Simulation summary

Compound & Symmetry & System & Theory & Remark & Result & observed \\
\hline
CaMg2Ag2 & I4/mmm & - & LDA & - & density of states within about 0.2 eV of the Fermi level 0.499 states/eV per atom & - \\
TiNbCN & R$\bar{3}$m, #166 & - & HSE & - & density of states within about 0.2 eV of the Fermi level 0.262 states/eV per atom & - \\
delta-Al$_{3}$Ni$_{2}$ & P$\bar{3}$m1, #164 & -3% [11$\bar{2}$0] uniaxial strain, lateral dimensions fixed & HISS & - & density of states within about 0.2 eV of the Fermi level 0.188 states/eV per atom; energy relative to the unstrained cell 10.66 meV/atom; uniaxial stress, positive in tension -8.857 GPa & - \\
VTaRh$_{6}$ & P4/mmm, #123 & - & SCAN+rVV10 & - & density of states within about 0.2 eV of the Fermi level 0.452 states/eV per atom & - \\
BaPdGe$_{3}$ & I4mm, #107 & uniaxial strain ∥ [110]: -2% & HISS & - & density of states within about 0.2 eV of the Fermi level 0.304 states/eV per atom; energy relative to the unstrained cell 3.123 meV/atom; uniaxial stress, positive in tension -2.235 GPa & - \\
TiGeAs & I4mm, #107 & - & HSE & - & density of states within about 0.2 eV of the Fermi level 0.262 states/eV per atom; mean Fermi velocity 7.892 10⁵ m/s; shear modulus (Hill average) 114.9 GPa; Young's modulus (Hill average) 261.5 GPa; elastic constant C11 240.1 GPa; elastic constant C12 77.37 GPa & - \\
ordered ZnS$_{0.2}$Se$_{0.4}$Te$_{0.4}$ & R3m, #160 & - & HSE & - & density of states within about 0.2 eV of the Fermi level 0.164 states/eV per atom & - \\
Ti$_{5}$Al$_{2}$ & C2/m, #12 & at a pressure of 3 GPa & HSE & - & density of states within about 0.2 eV of the Fermi level 0.579 states/eV per atom & - \\
Nb$_{2}$B & R3m, #160 & - & rev-vdW-DF2 & - & density of states within about 0.2 eV of the Fermi level 0.780 states/eV per atom & - \\
Ag$_{2}$RuBr$_{6}$ & Fm$\bar{3}$m, #225 & - & PBEsol+SOC & not the ground state & density of states within about 0.2 eV of the Fermi level 0.512 states/eV per atom; largest spin moment on one atom 1.221 μB; largest orbital moment on one atom, in size 0.123 μB & - \\
Hf$_{2}$Pd$_{3}$Ag & P4mm, #99 & uniaxial strain ∥ [001]: +1% & HSEsol+SOC & - & density of states within about 0.2 eV of the Fermi level 0.262 states/eV per atom; energy relative to the unstrained cell 1.110 meV/atom; uniaxial stress, positive in tension 2.013 GPa & - \\
HfSn$_{2}$Se$_{6}$ & C2/m, #12 & - & rev-vdW-DF2 & - & density of states within about 0.2 eV of the Fermi level 0.172 states/eV per atom & - \\
Cu$_{3}$AuSn$_{2}$ & P$\bar{3}$m1, #164 & - & r²SCAN & - & density of states within about 0.2 eV of the Fermi level 0.337 states/eV per atom; Drude plasma energy (mean over directions) 7.069 eV; Drude plasma energy (in the basal plane) 7.185 eV; Drude plasma energy (along c) 6.832 eV; resistivity times mean free path, ρλ (mean over directions) 9.687 10⁻¹⁶ Ω m²; resistivity times mean free path, ρλ (in the basal plane) 9.420 10⁻¹⁶ Ω m² & - \\
orthorhombic NiGe & Pnma, #62 & +2% [001] uniaxial strain, lateral dimensions fixed & r²SCAN & - & density of states within about 0.2 eV of the Fermi level 0.330 states/eV per atom; energy relative to the unstrained cell 2.994 meV/atom; uniaxial stress, positive in tension 3.451 GPa & - \\
TaV$_{2}$Ga & P4/mmm, #123 & - & MS-PBEl & - & density of states within about 0.2 eV of the Fermi level 0.763 states/eV per atom; mean Fermi velocity 2.616 10⁵ m/s & - \\
C49 ZrSi$_{2}$ & - & uniaxial strain ∥ [100]: -3% & HSE & - & density of states within about 0.2 eV of the Fermi level 0.189 states/eV per atom; energy relative to the unstrained cell 10.84 meV/atom; uniaxial stress, positive in tension -7.059 GPa & - \\
HfAu$_{5}$Al & P4/mmm, #123 & - & WC & - & density of states within about 0.2 eV of the Fermi level 0.490 states/eV per atom & - \\
Mo$_{2}$AlRh & Cmmm, #65 & fixed Mo$_{2}$IrRh cell & HSE & - & density of states within about 0.2 eV of the Fermi level 0.576 states/eV per atom; mean Fermi velocity 4.473 10⁵ m/s & - \\
Ba$_{2}$CoAl & R3m, #160 & fixed Ba$_{2}$CoGa cell & HSE & - & density of states within about 0.2 eV of the Fermi level 0.879 states/eV per atom; mean Fermi velocity 2.713 10⁵ m/s & - \\
Ti$_{2}$TaC$_{3}$ & Immm, #71 & - & HISS & - & density of states within about 0.2 eV of the Fermi level 0.183 states/eV per atom & - \\
Ti$_{2}$W$_{5}$ & R$\bar{3}$m, #166 & - & optB88-vdW & - & density of states within about 0.2 eV of the Fermi level 0.823 states/eV per atom & - \\
Co$_{2}$B & I4/mcm, #140 & -0.8% biaxial strain parallel to (001) & LDA & - & density of states within about 0.2 eV of the Fermi level 1.059 states/eV per atom; spin polarisation near the Fermi level -50.48 %; largest spin moment on one atom 0.884 μB & unstrained Co2B (tetragonal I4/mcm): ordered moment = 0.76 μB (for Co, magnetization) \\
ZrVNbN$_{3}$ & P3m1, #156 & - & GGA-PBEsol & - & density of states within about 0.2 eV of the Fermi level 0.583 states/eV per atom; shear modulus (Hill average) 147.2 GPa; Young's modulus (Hill average) 380.6 GPa; elastic constant C11 480.4 GPa; elastic constant C12 190.2 GPa; elastic constant C13 242.1 GPa & - \\
Sc3AuGa3Si2 & P-62m & - & HSE & - & density of states within about 0.2 eV of the Fermi level 0.429 states/eV per atom & - \\
MoPt$_{2}$S$_{6}$ & C2/m, #12 & - & r²SCAN & - & density of states within about 0.2 eV of the Fermi level 0.156 states/eV per atom; spin polarisation near the Fermi level 91.98 %; largest spin moment on one atom 1.497 μB & - \\
Sc$_{2}$N & P6$_{3}$mc, #186 & - & BEEF-vdW & - & density of states within about 0.2 eV of the Fermi level 0.781 states/eV per atom & - \\
Ga$_{3}$AlPBi$_{3}$ & Pmm2, #25 & fixed Ga$_{3}$AlPSb$_{3}$ cell & GGA-PBEsol & - & density of states within about 0.2 eV of the Fermi level 0.064 states/eV per atom & - \\
CaCuCN & P4/nmm, #129 & - & vdW-DF3-opt2 & - & density of states within about 0.2 eV of the Fermi level 0.362 states/eV per atom & - \\
alpha-Sn & Fd-3m & +1.5% biaxial strain in the (001) plane & r2SCAN+D3(BJ) & - & density of states within about 0.2 eV of the Fermi level 0.033 states/eV per atom; energy relative to the unstrained cell 3.168 meV/atom; mean in-plane stress, positive in tension 0.996 GPa & - \\
Ag$_{2}$InSnSb$_{2}$ & R3m, #160 & - & AM05 & - & density of states within about 0.2 eV of the Fermi level 0.410 states/eV per atom & - \\
GaAsSiO & P4/nmm & - & r²SCAN & - & density of states within about 0.2 eV of the Fermi level 0.266 states/eV per atom & - \\
InZnAsO & R$\bar{3}$m, #166 & - & GGA-PBEsol & - & density of states within about 0.2 eV of the Fermi level 0.220 states/eV per atom & - \\